crystal  symmetry  system  theory  remark  result  observed
LaPt2Si2  I4/mmm, No. 139  C_i⁰ defect, 25-atom supercell  PBEsol  -  mean density of states in a window of roughly ±0.4 eV centred on E_F 0.414 states/eV per atom  -
antifluorite sodium monoxide  -  -  r2SCAN  -  unit-cell edge length a 5.498 angstrom  a = 5.55 Å (fluorite, X-ray diffraction)
V2MoO8  Cm, No. 8  nanosheet, 1L nanosheet  r2SCAN+rVV10  doubtful  E_vac − E_VBM 8.73 eV  -
TiTaAl4 (010)  Amm2, No. 38  film thickness 3.9 Å  PBE  -  mean density of states in a window of roughly ±0.2 eV centred on E_F 0.711 states/eV per atom  -
A-type yttrium sesquioxide (11-20)  -  film thickness 5.5 Å  PBE  -  EA 1.71 eV  Y2O3 (Ia-3): electron affinity = 1.84 eV
HfO2  P42/nmc  (100) surface, 14.2 Å film  HSE06@PBE  -  theoretical energy gap 5.57 eV  bulk HfO2 (phase not stated): band gap = 5.8 eV (approximate)
TaMoS2Se2  -  Mo_Se⁰ defect in a sheet, 36-atom supercell  PBE  doubtful  electron work function 5.55 eV  -
Ni2AsSb  P-6m2  (11-20) surface, 5.6 Å film  r2SCAN  -  electron work function 4.78 eV  -
Pb4SnSe5  R-3m, No. 166  -  PBE  doubtful: it includes the strain energy of another functional's geometry  formation enthalpy -0.54 eV per atom  -
monoclinic indium(II) selenide  -  nanosheet, number of layers: 3  LDA  -  theoretical energy gap 1.28 eV  InSe (gamma, layered, R3m): optical gap = 1.48 eV (few layers, 5 layers, 300 K, photoluminescence)
Ta2WN3  P-62m, No. 189  -  PET-MAD-S 1.6 (machine-learned potential)  -  C44 174.4 GPa  -
Hf3WAl2C2  P3m1, No. 156  P_C defect (next to 3 Hf and 3 W), sublattice concentration 1/8  PET-OMat-S (machine-learned potential)  -  substitutional energy 0.83 eV  -